Calculated properties

compound & symmetry & functional & remark & result & measured \\
\hline
Ba3ScTe5 & P63/mcm & r2SCAN+rVV10 & - & net magnetic moment μ 0.00 Bohr magnetons per atom & - \\
NdSc(PO$_{4}$)$_{2}$ & I$\bar{4}$m2, no. 119 & r2SCAN & - & κ$_{lat}$ along the a axis at 300 K from the phonon Boltzmann equation in r2SCAN 3.88 W m⁻¹ K⁻¹; κ$_{L}$ along b at 300 K (r2SCAN, phonon BTE) 3.88 W m⁻¹ K⁻¹; lattice thermal conductivity along [001] at 300 K obtained by solving the BTE with r2SCAN force constants 4.13 W m⁻¹ K⁻¹; κ-weighted median phonon MFP (r2SCAN, BTE, 300 K) 14.2 nm; average LTC at 300 K excluding isotope scattering, from r2SCAN Boltzmann transport calculations 3.98 W m⁻¹ K⁻¹; four-phonon scattering fraction for heat-carrying modes at 300 K from the Boltzmann transport equation with r2SCAN 9.0 % & - \\
InAsO$_{3}$ & R3m, no. 160 & PBE0 & - & net magnetic moment μ 0.00 Bohr magnetons per atom & - \\
Na$_{6}$Cu$_{9}$(PO$_{4}$)$_{8}$ & P$\bar{1}$, no. 2 & r2SCAN+U & the magnetic order is undecided & net magnetic moment μ 0.02 Bohr magnetons per atom & - \\
CaCuAs & P63/mmc & r2SCAN & - & ω$_{max}$(Γ) without LO-TO splitting 250 cm⁻¹; minimum optical vibrational frequency 82 cm⁻¹; ν(Ca) for oscillation in unison with its own images 168.9 cm⁻¹ & - \\
SnSiO$_{4}$ (301) surface & I$\bar{4}$, no. 82 & r2SCAN & may be polar & surface energy 1.20 J/m^2 & - \\
Cd$_{2}$SeS & P3m1, no. 156 & r2SCAN & - & net magnetic moment μ 0.00 Bohr magnetons per atom & - \\
TlCuTiS3 & Cmcm & r2SCAN+rVV10 & - & ρ 5.83 g/cm³; energy above the convex hull of competing phases 6 meV atom⁻¹; atomization energy per atom 4.44 eV/atom & - \\
Na2Ca2Ta3O10 & I4/mmm & r2SCAN & - & net magnetic moment μ 0.00 Bohr magnetons per atom & - \\
Lu2Sn2O7 & Fd-3m & Slack's formula on r2SCAN's elastic constants & - & lattice thermal conductivity at 300 K from the Slack model 9.84 W m⁻¹ K⁻¹ & - \\
Heusler Co$_{2}$MnSi & - & r2SCAN & - & cell volume per atom 10.9 Å³/atom & volume = 11.09 Å³/atom (diffraction) \\
YGG (Y$_{3}$Ga$_{5}$O$_{12}$) & - & r2SCAN0 & - & computed band-gap energy 6.67 eV & optical gap = 5.5 eV (295 K, absorption onset) \\